First-principles data

[DFT-PBE] L10 NiZn, (110) facet, 11.5 Å thick layer: mean nearest-neighbour distance = 2.496 Å, distance between the top and bottom atomic planes of the slab = 9.788 Å, minimum atomic pair distance r_min = 2.443 Å
[DFT (LDA)] CuAgO [Cmme] (remark: doubtful: it relaxed to a cell whose proportions differ from the given one's by over 8%): formation energy per atom = -0.35 eV atom⁻¹
[PBE+D3(BJ)] 1T-tin disulfide, isolated sheet, number of layers: 4: ionization potential = 6.62 eV [experiment: SnS2 (P-3m1): ionisation energy = 6.44 eV (single crystal, 300 K, slight surface contamination, possible band bending, XPS)]
[PW91] ScGa2AlO6 [R3], Sn_Ga defect (site 2 of 2), substitution level 1/8 (remark: doubtful: it includes the strain energy of another functional's geometry): energy of substitution = 2.79 eV
[RPBE] MoN [P63/mmc], neutral Mo vacancy (site 1 of 2), 32-atom cell, N-rich (remark: doubtful: it includes the strain energy of another functional's geometry): ΔEf = -0.12 eV
[DFT-PBE] Ge2BiSbTe5 [Cm] (remark: doubtful: it includes the strain energy of another functional's geometry): formation energy per atom = -0.06 eV atom⁻¹
[AM05] In6AlAs7 [P1], V_As[0] defect (site 2 of 7), 28-atom cell, chemical potentials of the pure elements (remark: doubtful: it includes the strain energy of another functional's geometry): ΔEf = 2.36 eV
[DFT-PBE] HfNbCN [R3m], (11-20) facet, 8.0 Å thick layer: surface energy σ = 2.85 J/m²
[DFT-HSE06] K2PbPBr [Cmmm] (remark: doubtful: the step to a band edge, which was taken from another method's bands, may not hold here): theoretical bandgap energy = 0.00 eV
[DFT-r2SCAN] Mg3Cd2Be3S8 [Cmm2]: calculated density = 3.037 g/cc, mean nearest-neighbour distance = 2.289 Å, a-axis length = 7.585 Å, unit-cell edge length b = 7.616 Å, cell length c = 11.00 Å, mean Be–neighbor distance (4 nearest neighbors) = 2.181 Å
[optB88-vdW] NaGaSe2 [I4/mcm], (101) facet, 9.9 Å thick layer: EA = 3.41 eV
[SCAN] As3P [R-3m], (10-11) surface, 10.8 Å film: theoretical bandgap energy = 0.00 eV
[AM05] TaNbN2 [P-6m2], neutral N vacancy, 48-atom cell, from the pure elements (remark: doubtful: it includes the strain energy of another functional's geometry): ΔEf = 3.35 eV
[DFT-PBE] Li2CrO3 [Cc], (010) facet, 4.2 Å thick layer: largest atomic spin magnetic moment = 1.386 Bohr magnetons
[DFT-r2SCAN] RbCdScN2 [Pmm2]: a-axis length = 4.013 Å, unit-cell edge length b = 4.013 Å, cell length c = 6.640 Å
[DFT-r2SCAN] 6R-tantalum disulfide, isolated sheet, number of layers: 3: vacuum work function = 5.16 eV [experiment: TaS2 (P63/mmc): work function = 5.6 eV]
[DFT-PBE] Ti5Nb [P6/mmm], Sc substituting for Ti (14-fold site), 1 in 30: energy of substitution = 0.20 eV
[DFT-PBEsol] copper(I) sulfide, (001)-oriented film, ~8 Å thick, outermost Cu replaced by Li: ionization potential = 3.09 eV
[GW (G0W0 from PBE)] Al2InGaO6 [R3]: theoretical bandgap energy = 5.35 eV
[DFT-PBEsol] L10 NiFe, (110) facet, 3.5 Å thick layer: surface energy σ = 2.68 J/m²
[DFT-r2SCAN] Sr2TiMnO6 [P4/mmm] (remark: not the ground state): total magnetic moment per atom = 0.30 Bohr magnetons per atom
[DFT-r2SCAN] Ti2Nb2C3N [I4/mmm] (remark: doubtful: it includes the strain energy of another functional's geometry): enthalpy of mixing ΔH_mix from the P4/mmm end members TiNbN2 and TiNbC2 = -47.45 meV per atom
[DFT-PBEsol] Ca6AsNSb2 [Fm-3m] (remark: doubtful: the cell and its end members may not have kept one structure): enthalpy of mixing ΔH_mix from the Pm-3m end members Ca3NSb and Ca3AsSb = -11.35 meV per atom
[DFT-PBE] SnGe2Si3N8 [Pm], V_N[0] defect (site 8 of 8), supercell size: 28 atoms: average outward displacement of the defect's nearest neighbors = 0.017 Å, maximum change in position of a host atom = 0.043 Å
[DFT-PBEsol] Hf3ZrCN [Amm2], (010) facet, 15.1 Å thick layer: mean nearest-neighbour distance = 2.219 Å, distance between the top and bottom atomic planes of the slab = 14.12 Å, minimum atomic pair distance r_min = 2.174 Å
[DFT-PBEsol] zirconium silicon telluride [P4/nmm]: volume per atom = 20.8 A^3/atom [experiment: volume = 21.58 Å³/atom (diffraction)]
[DFT (LDA)] Ta2WS6 [Cm], isolated sheet, 1L nanosheet: vacuum work function = 6.14 eV
[DFT-PBEsol] CuPt-ordered InAs0.5Sb0.5, Te_Sb defect, substitution level 1/7: energy of substitution = -0.12 eV
[DFT-PBE] ordered Zr0.5Ti0.5N [P3m1]: density of states N(E) averaged over approximately EF ± 0.4 eV = 0.294 states/eV per atom
[PBEsol+D3] Cd2ZnS2Se [I-4m2], (100) facet, 4.1 Å thick layer: theoretical lowest direct band-gap energy E_dir = 2.251 eV
[DFT-r2SCAN] Rb2TeBrCl5 [I4mm]: relative permittivity εr (electronic contribution, averaged over directions) = 3.258, static refractive index n(0) averaged over directions = 1.805
[DFT-HSE06] ScInN2 [Pmmn]: theoretical bandgap energy = 3.02 eV